Calculated properties

Task: estimate the DFT (r2SCAN) result for BaPbSe2 (space group P63/mmc, #194).
Answer: mean atomic volume 33 Å³/atom

Task: estimate the HISS result for Ta5NbC3 (space group Cm, #8).
Answer: mean atomic volume 14 Å³/atom

Q: What does hybrid DFT (HSE06) give for Pt2AuIn (space group P4/mmm, #123)?
A: The mean atomic volume is 17 Å³/atom.

Q: What does rev-vdW-DF2 give for HfPtS3Se (space group Cm, #8)?
A: The mean atomic volume is 21 Å³/atom.

Task: estimate the r2SCAN+D4 result for N2IBrCl2 (space group P-1).
Answer: mean atomic volume 30 Å³/atom

Q: What does MACE-MPA-0 (machine-learned potential) give for V2TiMoSi4 (space group Pm, #6)?
A: The mean atomic volume is 14 Å³/atom.

Q: What does hybrid DFT (HSE06) give for Sr2IrRuFe2Sn4 (space group C222, #21) (remark: doubtful)?
A: The mean atomic volume is 23 Å³/atom.

Q: What does PET-OMAD-S (machine-learned potential) give for Li2PbO3 (lithium metaplumbate) (space group C2/c, #15)?
A: The mean atomic volume is 13 Å³/atom.

Q: What does r2SCAN+rVV10 give for NiAgC4N4 (space group Cmcm, #63)?
A: The mean atomic volume is 16 Å³/atom.

Q: What does AM05 give for MgY2Cu (space group P4mm, #99)?
A: The mean atomic volume is 24 Å³/atom.

Task: estimate the DFT (r2SCAN) result for BaSr2CaO4 (space group Cmmm) (-2.4% biaxial strain in the (001) plane).
Answer: mean atomic volume 17 Å³/atom

Q: What does WC give for CuAlSe2 (copper aluminum diselenide) (space group P42/m, #84) (biaxial ε∥ = +2.25%, (001) plane)?
A: The mean atomic volume is 26 Å³/atom.
Experimentally, unstrained CuAlSe2 (I-42d) has a volume of 21.54 Å³/atom (diffraction).

Q: What does Stillinger-Weber (force field) give for ZnTe (zinc telluride) (space group P6422, #181) ([0001] axis strained uniaxially by +2.25%) (remark: doubtful: it relaxed to a cell whose proportions differ from the given one's by over 8%)?
A: The mean atomic volume is 27 Å³/atom.
Measurements on unstrained ZnTe (F-43m) find a volume of 28.22 Å³/atom (diffraction).

Q: What does MACE-MPA-0 (machine-learned potential) give for Hg2Zn3S3Te2 (space group R3m, #160)?
A: The mean atomic volume is 26 Å³/atom.

Task: estimate the DFT (r2SCAN) result for BaNi2As2 (space group C2/m, #12).
Answer: mean atomic volume 20 Å³/atom

Task: estimate the hybrid DFT (HSE06) result for Ti5WZn2 (space group I4/mmm, #139).
Answer: mean atomic volume 16 Å³/atom

Task: estimate the N12 result for Zn2SnTe2Se2 (space group P2) (at 2 GPa).
Answer: mean atomic volume 27 Å³/atom

Task: estimate the PET-OMat-S+D3(BJ) (machine-learned potential) result for ZnSbI (space group Cmcm, #63).
Answer: mean atomic volume 33 Å³/atom

Q: What does Stillinger-Weber (force field) give for Cd3HgSe2Te2 (space group P3m1, #156)?
A: The mean atomic volume is 31 Å³/atom.

Q: What does rVV10 give for TiHfSSe3 (space group P3m1, #156)?
A: The mean atomic volume is 23 Å³/atom.

Task: estimate the DFT (PBEsol) result for Al6N3PAs2 (space group P31m, #157).
Answer: mean atomic volume 16 Å³/atom

Task: estimate the PET-OMAD-S (machine-learned potential) result for MgCdSSe (space group Pmm2, #25) (external pressure of 1 GPa).
Answer: mean atomic volume 25 Å³/atom

Task: estimate the MACE-MPA-0 (machine-learned potential) result for D022 TaAl3 (space group I4/mmm) (-1% biaxial strain in the (001) plane).
Answer: mean atomic volume 15 Å³/atom
Experiment gives unstrained TaAl3 (I4/mmm) a volume of 15.75 Å³/atom (293 K, diffraction).

Task: estimate the PET-MAD-S 1.6 (machine-learned potential) result for K5H3F2 (space group C2/m, #12).
Answer: mean atomic volume 21 Å³/atom